Calculated properties

## HfZrO4 in P21, 4 + 4 superlattice
RS-DDH+SOC results
calculated band-gap energy: 5.63 eV

## ZrSnGe2O8 in Cmmm, (2,2) superlattice
r2SCAN results
atomic volume: 10.9 Å3/atom

## CdSbP in R3m
LDA results
average DOS within approximately ±0.4 eV of the Fermi level: 0.349 states/eV per atom

## NiTe, sheet, two layers, parallel, Te over Ni
rVV10 results
workfunction: 4.72 eV

## Ti4Ag in I4/mmm
r2SCAN results
average DOS within approximately ±0.4 eV of the Fermi level: 1.109 states/eV per atom

## V5Pt in Cmmm
LDA results
average DOS within approximately ±0.4 eV of the Fermi level: 0.920 states/eV per atom

## LaNi2In in Pmma
PBEsol+DMFT results
max. long-lived d moment (PM state): 0.079 Bohr magnetons
maximum instantaneous local moment of a d shell: 1.022 Bohr magnetons
mass enhancement m*/m: 1.261

## Ag2AlGaO4 in R-3m, 1 + 1 superlattice
HSE06 results
electron effective mass m*: 0.42 m_0

## FeAuGa2 in Pmma
PET-OMat-S (machine-learned potential) results
Debye characteristic temperature from elastic data: 241.6 K

## La2CuAuIn2Ga4 in Pmm2, (2,2) superlattice
r2SCAN results
average bond length from Au to its 5 closest atoms: 2.643 angstrom

## Pt2Rh2CuAl3 in Pmmm, 1 + 1 superlattice
r2SCAN results
calculated band-gap energy: 0.00 eV

## Rb2K2AgAuP2 in Pm, 2 + 2 superlattice
r2SCAN results
electron effective mass m*: 0.37 m_0

## Pd6SnPb in R-3m, (2,2) superlattice
LAK results
remark: doubtful: it includes the strain energy of another functional's geometry
ΔEf: -0.30 eV atom⁻¹

## GeSeS in Pmmn, (4,4) superlattice
GW (G0W0@HSE06) results
photon energy at which the absorption coefficient reaches 10 μm⁻¹: 4.115 eV
reflectance (589 nm): 20.38 %
index of refraction at 589 nm: 2.644
extinction coefficient k at 589 nm: 0.056
index of refraction at 193 nm: 3.082
extinction coefficient k at 193 nm: 1.972

## Mg2Ga2S5, two-dimensional structure, parallel-stacked bilayer, S on top of S
r2SCAN+D4 results
valence band maximum below the vacuum level: 5.74 eV

## fluorite-type AuAl2
SevenNet-0 (machine-learned potential) results
atomic volume: 18.6 Å3/atom
measured: volume = 18.00 Å³/atom (diffraction)

## NaSrHgBi in F-43m
r2SCAN results
reciprocal of the direction-averaged inverse hole effective mass: 0.272 m_0

## Mg2Ag3In in P-3m1
OFR2 results
average DOS within approximately ±0.4 eV of the Fermi level: 0.228 states/eV per atom

## BaCa2Mg in P4mm
PBEsol results
single-crystal elastic constant C33: 17.85 GPa
single-crystal elastic constant C44: 16.65 GPa
isotropic Poisson ratio (VRH): 0.285
longitudinal sound speed in the polycrystalline material: 3.356 km s⁻¹
polycrystalline transverse sound velocity: 1.841 km s⁻¹
Debye characteristic temperature from elastic data: 179.0 K

## 3C-SiC in F-43m
WC+SOC results
reciprocal of the direction-averaged inverse hole effective mass: 0.496 m_0
measured: hole mass = 0.45 m_e (3C)

## CdSnSe in Cmme
SCAN results
average DOS within approximately ±0.4 eV of the Fermi level: 0.208 states/eV per atom

## Mn2C in I4/mcm
PBEsol results
spin polarization around the Fermi energy: 0.26 %
largest local magnetic moment (spin contribution): 0.298 Bohr magnetons

## Pd2AlCu in Pmma, (4,4) superlattice
HSE06 results
average DOS within approximately ±0.4 eV of the Fermi level: 0.242 states/eV per atom

## Nb2Ti2MoWCo2 in P4mm, (1,1) superlattice
r2SCAN-L results
remark: doubtful: it includes the strain energy of another functional's geometry
ΔEf: -0.11 eV atom⁻¹